Calculated properties

- intermetallic Ca$_3$Ag$_4$Al$_2$ [C2/m]: DFT-r2SCAN G 21.2 GPa, E 56.1 GPa, Poisson's ratio ν 0.32, crystallographic density D$_x$ 4.86 g cm⁻³, bulk modulus of elasticity 50.4 GPa, universal anisotropy 0.52
- intermetallic Ti$_3$RhPd$_2$ [Pmmm]: DFT-r2SCAN G 58.0 GPa, E 157 GPa, Poisson's ratio ν 0.35, crystallographic density D$_x$ 8.36 g cm⁻³, bulk modulus of elasticity 174 GPa, universal anisotropy 0.88
- intermetallic SrGa$_2$Al$_2$ [I4/mmm]: DFT-r2SCAN G 39.8 GPa, E 98.2 GPa, Poisson's ratio ν 0.23, crystallographic density D$_x$ 4.46 g cm⁻³, bulk modulus of elasticity 61.1 GPa, universal anisotropy 0.01
- lutetium tungsten oxide (LuWO$_4$) [P2/c]: r2SCAN+U G 75.4 GPa, E 198 GPa, Poisson's ratio ν 0.31, crystallographic density D$_x$ 9.93 g cm⁻³, bulk modulus of elasticity 173 GPa, universal anisotropy 0.31
- Ba$_5$Sb$_3$F [I4/mcm]: r2SCAN+rVV10 G 19.2 GPa, E 47.4 GPa, Poisson's ratio ν 0.23, crystallographic density D$_x$ 5.23 g cm⁻³, bulk modulus of elasticity 29.7 GPa, universal anisotropy 0.23
- BaRhPtIn2 [P4/nmm]: DFT-r2SCAN G 20.8 GPa, E 57.5 GPa, Poisson's ratio ν 0.38, crystallographic density D$_x$ 9.21 g cm⁻³, bulk modulus of elasticity 82.2 GPa, universal anisotropy 0.16
- rhenium nitride (Re$_3$N) [P$\bar{6}$m2]: DFT-r2SCAN G 221 GPa, E 564 GPa, Poisson's ratio ν 0.27, crystallographic density D$_x$ 19.5 g cm⁻³, bulk modulus of elasticity 414 GPa, universal anisotropy 0.05 [observed: bulk modulus 395 GPa (hexagonal, powder, experimental bulk modulus from cited work)]
- titanium tantalum niobium carbide (Ti$_3$Ta$_2$NbC$_6$) [C2/m]: DFT-r2SCAN G 219 GPa, E 526 GPa, Poisson's ratio ν 0.20, crystallographic density D$_x$ 8.70 g cm⁻³, bulk modulus of elasticity 294 GPa, universal anisotropy 0.04
- zirconium tin nitride (Zr$_2$SnN) [P6$_3$/mmc]: DFT-r2SCAN G 78.1 GPa, E 199 GPa, Poisson's ratio ν 0.28, crystallographic density D$_x$ 7.56 g cm⁻³, bulk modulus of elasticity 148 GPa, universal anisotropy 0.13
- intermetallic La$_3$Ag$_2$Au [Cmmm]: DFT-r2SCAN G 17.3 GPa, E 47.3 GPa, Poisson's ratio ν 0.37, crystallographic density D$_x$ 8.37 g cm⁻³, bulk modulus of elasticity 60.5 GPa, universal anisotropy 0.20
- BaSr$_3$Sb$_2$O [I4mm]: r2SCAN+rVV10 G 27.6 GPa, E 68.0 GPa, Poisson's ratio ν 0.23, crystallographic density D$_x$ 4.96 g cm⁻³, bulk modulus of elasticity 41.6 GPa, universal anisotropy 0.26
- intermetallic CaScHfPt$_2$ [I$\bar{4}$m2]: DFT-r2SCAN G 29.3 GPa, E 80.5 GPa, Poisson's ratio ν 0.37, crystallographic density D$_x$ 9.65 g cm⁻³, bulk modulus of elasticity 106 GPa, universal anisotropy 0.32
- Co2Pt [Pnma]: DFT-r2SCAN G 96.1 GPa, E 251 GPa, Poisson's ratio ν 0.31, crystallographic density D$_x$ 13.8 g cm⁻³, bulk modulus of elasticity 219 GPa, universal anisotropy 1.2
- barium copper vanadium sulfide (Ba$_2$Cu$_3$VS$_6$) [C2/c]: DFT-r2SCAN G 17.5 GPa, E 46.1 GPa, Poisson's ratio ν 0.32, crystallographic density D$_x$ 4.46 g cm⁻³, bulk modulus of elasticity 39.4 GPa, universal anisotropy 0.38
- InV(BF$_4$)F$_2$ [P1]: r2SCAN+U+rVV10 G 6.9 GPa, E 17.6 GPa, Poisson's ratio ν 0.27, crystallographic density D$_x$ 3.44 g cm⁻³, bulk modulus of elasticity 6.9 GPa, universal anisotropy 10
- scandium rhodium silicide (Sc$_2$RhSi$_3$) [Cm]: DFT-r2SCAN G 55.0 GPa, E 144 GPa, Poisson's ratio ν 0.31, crystallographic density D$_x$ 4.77 g cm⁻³, bulk modulus of elasticity 124 GPa, universal anisotropy 0.49